Calculated properties

Formula & Space group & Case & Theory & Volume [Å³/atom] & expt. \\
\hline
Mn3Ni2 & Immm & - & PBEsol & 10.4 & - \\
Cd4HgSeTe4 & I-4 & +2.4% uniaxial strain along [110] & PET-MAD-S 1.6 (machine-learned potential) & 34.1 & - \\
indium dibromide (InBr2) & C2/m & - & HSE06+D3 & 37.0 & - \\
2H-tantalum disulfide & P63/mmc & -1.5% uniaxial strain along [11-20] & r²SCAN+D3(BJ) & 19.1 & unstrained TaS2 (P63/mmc): volume 19.18 Å³/atom (diffraction) \\
Sn4TiS4Se6 & P3m1 & +0.75% biaxial strain in the (0001) plane & SevenNet-l3i5+D3(BJ) (machine-learned potential) & 23.8 & - \\
Ca2NiCu & Amm2 & - & MACE-MPA-0 (machine-learned potential) & 23.1 & - \\
In2Al2P3Bi & Amm2 & - & PET-OMat-S (machine-learned potential) & 26.3 & - \\
Ge3Si5 & R3m & - & LDA & 20.3 & - \\
In2GaAsSb2 & P-4m2 & at 8 GPa & r²SCAN+SOC & 27.3 & - \\
ScAlN2 & P-4m2 & at 8 GPa & r2SCAN & 11.9 & - \\
Sr2AuO4 & I4/mmm & - & HISS & 14.5 & - \\
W3Ge5As & C2 & - & optPBE-vdW & 15.9 & - \\
TiAl3-type Pd3In & I4/mmm & +2% biaxial strain in the (110) plane & r²SCAN+SOC & 16.3 & - \\
PdNiSn4 & P4/mmm & - & HSEsol & 20.7 & - \\
Heusler MnCo2Sn & - & +3% biaxial strain in the (001) plane & PBEsol & 13.2 & unstrained MnCo2Sn (Fm-3m): volume 13.57 Å³/atom (diffraction) \\
NaScCdF6 & P3 & - & r²SCAN+SOC & 11.0 & - \\
Ba3SrTa2O9 & P-3m1 & +1.2% biaxial strain in the (10-10) plane & PBEsol & 15.6 & unstrained Ba3SrTa2O9 (P63/mmc): volume 16.34 Å³/atom (diffraction) \\
AgAu3C4N4S4 & Pm & - & r2SCAN & 19.4 & - \\
FeCoSi4 & I422 & - & PET-OMat-S (machine-learned potential) & 12.3 & - \\
Sr2Al7GaS14 & P1 & - & PBEsol & 23.7 & - \\
CdMg2O3 & P-3m1 & - & PBEsol & 10.6 & - \\
Rb2AgTlI4 & P2/m & - & HSE06 & 45.2 & - \\
Ge3Si2C3 & Fmm2 & - & LDA & 12.9 & - \\
ZrNi2Si2 & I4/mmm & at 5 GPa & PBEsol & 13.1 & ZrNi2Si2 (I4/mmm) at ambient pressure: volume 13.61 Å³/atom (diffraction) \\